Calculated properties

[WC] LaH₂F (space group No. 191), [112̄0] axis strained uniaxially by +1%: calculated bandgap energy = 2.4 eV
[BLYP] Ni₂PdIn₃ (space group No. 65), +3% equibiaxial strain in (001): calculated bandgap energy = 0.0 eV
[r2SCAN+rVV10] ordered MgS₀.₅Se₀.₅ (space group No. 115), -2% equibiaxial strain in (001): calculated bandgap energy = 3.4 eV
[PBEsol] PdTi austenite: calculated bandgap energy = 0.0 eV
[HSE06@PBE] BaNCTeCl (space group No. 11), +2.4% equibiaxial strain in (100): calculated bandgap energy = 3.7 eV
[r2SCAN] In₂AlSb₃ (space group No. 156): calculated bandgap energy = 0.5 eV
[PBE0@PBE] Na₂BaMgPNO₈ (space group No. 143): calculated bandgap energy = 7.3 eV
[HSE06@PBE] KBe₂BO₃H₂ (space group No. 155): calculated bandgap energy = 6.0 eV
[PBE0] YSc2N3 (space group C2/m), +1.5% biaxial strain in the (001) plane: calculated bandgap energy = 1.6 eV
[PBE0@PBE] Cd2Mg6S5Se3 (space group P3m1): calculated bandgap energy = 3.0 eV
[GW (G₀W₀@PBE)] SnGeSeTe (space group Pmc21): calculated bandgap energy = 0.6 eV
[PBE] cubic InP (space group No. 216), [001] axis strained uniaxially by +0.8%: calculated bandgap energy = 0.6 eV; vs observed: unstrained InP (F-43m): band gap = 1.35 eV (300 K)
[PBEsol] RuNiCuAl₃ (space group No. 38): calculated bandgap energy = 0.0 eV
[r2SCAN] TiNbCu₄ (space group No. 38), +0.5% equibiaxial strain in (001): calculated bandgap energy = 0.0 eV
[PBEsol] ordered Ge₀.₅Si₀.₅O₂ (space group No. 14), [001] axis strained uniaxially by +1.5%: calculated bandgap energy = 2.9 eV
[SCAN] marcasite-type RuSb₂, +2.4% biaxial strain in (001), no Poisson relaxation (remark: doubtful: the gap is so narrow that the bands may be crossed or inverted): calculated bandgap energy = 0.1 eV; vs observed: unstrained RuSb2 (Pnnm): band gap = 0.3 eV (powder, 300 K, thermal activation of conductivity)